First-principles data

When Li2AlTaO5 in P4/nmm is calculated with r2SCAN+D4, the crystal density is 5.18 g/cm3 and the energy relative to competing phases is 54 meV/atom.
We ran r2SCAN+D4 on CdTe in I41md and found that its crystal density is 7.07 g/cm3 and its electronic density of states at the Fermi level N(E_F) is 0.491 per eV per atom. As measured, CdTe (zinc blende, F-43m) has a density of 5.8 g/cm³.
We ran r2SCAN+U+rVV10 on CsMnI3 in P63/mmc and found that its energy of the FM state above the lowest magnetic order (collinear or noncollinear) is 23 meV per magnetic atom.
We ran hybrid DFT (HSE06) on ZnIn2P2 in P-6m2 and found that its calculated band gap is 1.02 eV.
We ran r2SCAN+rVV10 on WF3 in P6_3/mcm and found that its volume is 14.0 Å^3/atom.
When TlLu(SeO3)2 in P-3m1 is calculated with DFT (r2SCAN), the E_f is -1.61 eV per atom.
We ran DFT (PBE) on GdPt2Zn in Fm-3m and found that its calculated band gap is 0.00 eV.
We ran DFT (PBE) on LiY2SbO6 in P2_1/c and found that its energy relative to competing phases is 29 meV/atom.
When α-Mg3Bi2 in P-3m1 is calculated with hybrid DFT (HSE06), the calculated minimum direct band gap is 0.37 eV.
We ran DFT (PBE) on Ca3IrSi in Pmc2_1 and found that its volume is 25.7 Å^3/atom.
When Y4FeGa12 in Im-3m is calculated with DFT (PBE), the net magnetic moment μ is 0.08 μB per atom.
We ran DFT (r2SCAN) on GdCu2I4Br in I4/m and found that its crystal density is 5.38 g/cm3, its energy relative to competing phases is 59 meV/atom and its cohesive energy of the solid is 3.21 eV per atom.
We ran DFT (PBE) on K3NaCr2O8 in P-3m1 and found that its net magnetic moment μ is 0.00 μB per atom.
We ran DFT (r2SCAN) on CsNiScTe3 in Cmcm and found that its volume is 33.3 Å^3/atom.
We ran hybrid DFT (HSE06) on MnVO4 in C2/m and found that its HSE06 band gap is 2.74 eV.
We ran DFT (PBE) on LaOS in Cmce and found that its volume is 19.7 Å^3/atom. Experimentally, it has a volume of 19.43 Å³/atom (diffraction).